Computed values

When a 2D sheet of SnGeSe4 is calculated with HSE06@PBE, the calculated band gap E_g is 0.84 eV.
We ran r2SCAN on the (110) surface plane of tetragonal lithium gallium oxide (P4/mmm) (d_slab = 4.2 Å) and found that its valence band maximum below the vacuum level is 6.13 eV.
When a (0001) film of TaSi2 (about 9 Å thick, with Al for the outermost Si) is calculated with revPBE, the work function Φ is 4.06 eV.
When a neutral missing calcium atom (v(Ca)) in monoclinic CaMgH4 (P21/m) (24-atom simulation cell, with respect to the elemental phases) is calculated with r2SCAN (remark: doubtful: it includes the strain energy of another functional's geometry), the ΔE_f is 3.77 eV.
We ran PBEsol on CoNiGeSi3 (R3m) and found that its electronic DOS in a window of about ±0.2 eV centered on the Fermi energy is 0.202 states/eV per atom.
When an antimony atom occupying a silicon lattice site (Sb(Si)) in tetragonal HfNi2Si2 (I4/mmm) (1 out of 10) is calculated with PBE, the electronic DOS in a window of about ±0.4 eV centered on the Fermi energy is 0.494 states/eV per atom.
We ran PBEsol on a selenium atom occupying a nitrogen lattice site (Se(N)) (site 2 of 8) in monoclinic Ge5SiN8 (Pm) (1 out of 16) (remark: doubtful) and found that its substitutional energy is 3.32 eV.
When Ge4SnSiN8 (P1) is calculated with PBEsol+D3 (remark: doubtful: it includes the strain energy of another functional's geometry), the mixing energy relative to Ge2SiN4 and Ge2SnN4 in the Cc structure is 5.586 meV/atom.
When a 2D sheet of orthorhombic WMoSe4 (Pmmn) (3L) is calculated with PBE+D3(BJ), the cleavage energy is 0.59 J m⁻².
We ran r2SCAN+D3(BJ) on a bismuth atom occupying a silicon lattice site (Bi(Si)) (site 1 of 2) in α-silicon nitride (1 out of 12) and found that its net spin magnetic moment per cell is 1 μB and its maximum site-projected spin moment is 0.255 μB.
When orthorhombic Fe2Co2PtNi (Amm2) is calculated with PBE, the total magnetic moment per atom is 1.63 μ_B/atom.
We ran r2SCAN+D3(BJ) on a 2D sheet of orthorhombic Sn3ZnO4 (Pmm2) (1-layer-thick film) (remark: doubtful) and found that its valence band maximum below the vacuum level is 5.15 eV.
When the (110) surface plane of tetragonal GaAlN2 (P4/mmm) (d_slab = 10.3 Å) is calculated with PBE0@PBE, the EA is 2.89 eV.
We ran revPBE+D3(BJ) on a (111)-oriented film of strontium fluoride (~10 Å thick) and found that its EA is 0.55 eV.
When the (0001) surface plane of tellurium-I (d_slab = 8.0 Å) is calculated with PBEsol (remark: doubtful), the avg. NN distance r_NN is 2.973 Å and the shortest interatomic distance is 2.973 Å.
When the (001) surface plane of periclase (magnesia) (d_slab = 6.2 Å) is calculated with LDA, the E_surf is 1.17 J m⁻². When it is measured, the surface energy is 1.2 J/m² (rock-salt, (001) face).
We ran HSE06@PBE on the (10-10) surface of wurtzite AlN (P63mc) (16.3 Å film) and found that its calculated lowest direct bandgap is 4.091 eV. In the lab, bulk AlN (adamantine, P63mc) shows a band gap of 6.2 eV (300 K).
When a 2D sheet of trigonal InGaSe2 (P-3m1) (3L) is calculated with r2SCAN+D3(BJ) (remark: doubtful), the EA is 4.42 eV.
We ran PBE+D3 on a (10-10)-oriented film of AuCuSb2 (around 11 angstroms thick, outermost antimony swapped out for silver) and found that its calculated band gap E_g is 0.00 eV.
When the (100) surface plane of orthorhombic MnRuP2 (Pmn21) (d_slab = 7.4 Å) is calculated with PBEsol (remark: doubtful), the work function Φ is 4.83 eV.
When a neutral missing copper atom (v(Cu)) in tetragonal AlCu (P4/mmm) (supercell size: 32 atoms) is calculated with PBEsol, the electronic DOS in a window of about ±0.4 eV centered on the Fermi energy is 0.293 states/eV per atom.
When the (010) surface of GaAl2N3 (Imm2) (14.1 Å film) is calculated with PBEsol, the calculated lowest direct bandgap is 2.517 eV. Measurements on GaAl2N3 (alloy, P63mc) find a band gap of 4.87 eV (film, optical transmittance and reflectance).
We ran r2SCAN on the (0001) surface plane of geikielite (magnesium metatitanate) (R-3) (d_slab = 18.7 Å) and found that its E_surf is 2.13 J m⁻².
When tetragonal La3Ni2B2N3 (I4/mmm) is calculated with PBEsol, the volume is 13.7 A^3/atom. In experiments on it, the volume is 14.30 Å³/atom (diffraction).
We ran RPBE on orthorhombic GaAl4As5 (Imm2) and found that its calculated band gap E_g is 1.62 eV.
When the (100) surface plane of tetragonal LaAu2Si2 (I4/mmm) (d_slab = 4.4 Å) is calculated with PBE, the avg. NN distance r_NN is 2.652 Å, the slab thickness between the outermost nuclei is 2.345 Å and the shortest interatomic distance is 2.530 Å.
When a 2D sheet of rhombohedral GeBiSbTe4 (R3m) (1-layer-thick film) is calculated with rev-vdW-DF2, the EA is 4.32 eV.
When the (11-20) surface of HgZnSe2 (R3m) (4.1 Å film) is calculated with PBEsol, the valence band maximum below the vacuum level is 5.61 eV.
We ran PBE on the (100) surface of InGaAl2N4 (I-4) (6.8 Å film) and found that its calculated band gap E_g is 0.19 eV.
We ran PBE on a gallium atom occupying a germanium lattice site (Ga(Ge)) in orthorhombic SiGeO4 (Cmmm) (1 out of 4) and found that its unit-cell parameter a is 6.129 Å, its b is 6.256 Å, its c lattice constant is 2.809 Å, its doped-site bond distance d_avg, averaged over the 6 nearest neighbours is 1.956 Å and its atomic volume change ΔΩ/Ω_0 is 1.242 %.
When hexagonal La2O3 (P-3m1) is calculated with WC, the calculated lowest direct bandgap is 3.857 eV. Measurements on La2O3 (C-form, Ia-3) find an optical gap of 5.6 eV (film, onset of strong absorption, UV absorption edge).
We ran PBEsol on the (110) surface plane of tetragonal Pb2SSe (P4/mmm) (d_slab = 6.0 Å) and found that its avg. NN distance r_NN is 2.714 Å, its slab thickness between the outermost nuclei is 2.877 Å and its shortest interatomic distance is 2.652 Å.